Calculated properties

compound & symmetry & experimental value & method & result \\
\hline
SrZnO$_{2}$ & Pna2$_{1}$ & SrZnO2 (Pnma): volume 13.90 Å³/atom (diffraction) & r²SCAN & volume 15.7 Å³ per atom \\
LaCrFeC$_{2}$ & I-4m2 & - & r²SCAN & volume 13.0 Å³ per atom \\
Na$_{2}$SiTeO$_{6}$ & R3 & - & r²SCAN & formation energy -1.97 eV per atom \\
BaMg$_{2}$IrGa & P4/mmm & - & r²SCAN & quadrupole coupling size (Mg) 23.6 MHz; highest NQR line (Mg) 6.99 MHz; field gradient Vzz (Ga) -21.2 ×10²¹ V/m²; field gradient's asymmetry (Ga) 0.00; quadrupole coupling size (Ga) 87.7 MHz; highest NQR line (Ga) 43.9 MHz \\
Ta$_{2}$S$_{3}$ & P2$_{1}$/m & - & r²SCAN & mean Bader charge (Ta) 1.61 e; mean Bader charge (S) -1.08 e \\
BaCe2O4 & Pnma & - & r2SCAN+U shifted to the HSE06 gap & refractive index at long wavelengths 2.01; electronic permittivity 4.04; refractive index at 589 nm 2.10; birefringence at long wavelengths 0.024; birefringence at 589 nm 0.026; onset of direct absorption at 1 per μm 2.35 eV \\
Y$_{2}$IrGe$_{2}$ & C2/m & - & r²SCAN & reflectance (450 nm) 44 %; reflectance (550 nm) 44 %; reflectance (633 nm) 45 %; reflectance (650 nm) 45 % \\
C$_{10}$H$_{9}$Cl$_{2}$N$_{3}$Zn & P-1 & - & r2SCAN+rVV10 & nearest neighbours (N–H) 1.02 Å; nearest neighbours (C–H) 1.08 Å; nearest neighbours (C–N) 1.34 Å; nearest neighbours (Zn–N) 2.00 Å; nearest neighbours (Zn–Cl) 2.20 Å; nearest neighbours (H–Cl) 2.23 Å \\